First-principles data

NiAl₃ (space group No. 47) (under biaxial strain of +1.6% in the (001) plane, other dimensions fixed) was studied in vdW-DF (remark: without LO-TO splitting), where its highest optical phonon frequency at Γ equals 352 cm-1.
In experiments on unstrained CdS (P63mc), the band gap is 2.42 eV. rock-salt CdS (space group Fm-3m) (-1.5% biaxial strain in the (110) plane) was studied in GGA-PBEsol, where its theoretical E_gap equals 0.00 eV.
Within BEEF-vdW, CB4Cl6O (space group R3m) (at 0.5 GPa) (remark: doubtful: the result may have an error that comes from the set-up or the analysis) is found to have a CBM effective mass of 2.57 m0.
Within DFT-LDA, Sr₂OTe (space group No. 129) (under 8 GPa pressure) is found to have a mean atomic volume of 22.7 A^3/atom.
Cd₄SnSe₅ (space group No. 139) (lattice fixed to that of Cd₄SnS₅) was studied in GGA-PBEsol, where its density of states within about 0.2 eV of the Fermi energy equals 0.185 states/eV per atom.
Experiment gives SnS2 (P-3m1) a smallest direct gap of 2.88 eV (optical measurement). SnS₂ (space group No. 187) was studied in evGW@r2SCAN, where its theoretical direct gap E_g,dir equals 1.577 eV and its median photon energy hν for optical transitions equals 6.336 eV.
When C10H8Br2Fe (P21) is measured, the volume is 11.53 Å³/atom (100 K, diffraction). Within r2SCAN+D3(BJ), C10H8Br2Fe (space group P21) is found to have a mean atomic volume of 11.4 A^3/atom.
LiMoPO (space group No. 51) (-1.2% biaxial strain parallel to (100)) was studied in r2SCAN meta-GGA, where its a equals 5.889 Å, its b-axis length equals 3.068 Å, its c-axis length equals 6.208 Å, its ρ equals 4.437 g/cc, its mean nearest-neighbour (NN) spacing equals 2.048 Å and its minimum first-shell distance around P equals 2.502 Å.
InSbS₂ (space group No. 123) was studied in r2SCAN meta-GGA, where its ρ equals 5.367 g/cc, its mean nearest-neighbour (NN) spacing equals 2.800 Å, its a equals 4.076 Å, its c-axis length equals 5.600 Å and its mean S-site bond distance (CN = 6) equals 2.855 Å.
TiFeCoIn (space group No. 216) was studied in GGA-PBEsol, where its density of states within about 0.2 eV of the Fermi energy equals 0.313 states/eV per atom, its Fermi velocity averaged over the Fermi surface equals 2.173 10⁵ m/s, its shear modulus (VRH average) equals 94.48 GPa, its aggregate Young's modulus Y (VRH) equals 243.1 GPa, its c11 equals 304.7 GPa and its c12 equals 132.2 GPa.
When unstrained Al4SiC4 (hexagonal wurtzite-type Al4SiC4, P63mc) is measured, the smallest direct gap is 3.2 eV (phase modulated spectroscopic ellipsometry). hexagonal Al₄SiC₄ (-1% uniaxial deformation along [0001]) was studied in WC, where its theoretical direct gap E_g,dir equals 1.704 eV.
La₂YScO₆ (space group No. 187) (-2% uniaxial deformation along [0001]) was studied in GGA-PBEsol, where its energy relative to the unstrained structure equals 7.812 meV per atom and its σ_uniaxial (tensile > 0) equals -6.378 GPa.
Within r2SCAN+D3(BJ), C₁₆H₆S₆ (space group No. 15) is found to have a CBM effective mass of 2.99 m0.
Within r2SCAN+rVV10, YNb₂Ru₃ (space group No. 123) is found to have a density of states within about 0.2 eV of the Fermi energy of 0.796 states/eV per atom.
RbMg₄Sb₃ (space group No. 123) (+1% strain along the [001] axis, no transverse cell relaxation) was studied in r2SCAN+D4, where its theoretical E_gap equals 1.18 eV.
Within r2SCAN meta-GGA, CoMnF₆ (space group No. 148) is found to have a mean atomic volume of 11.4 A^3/atom.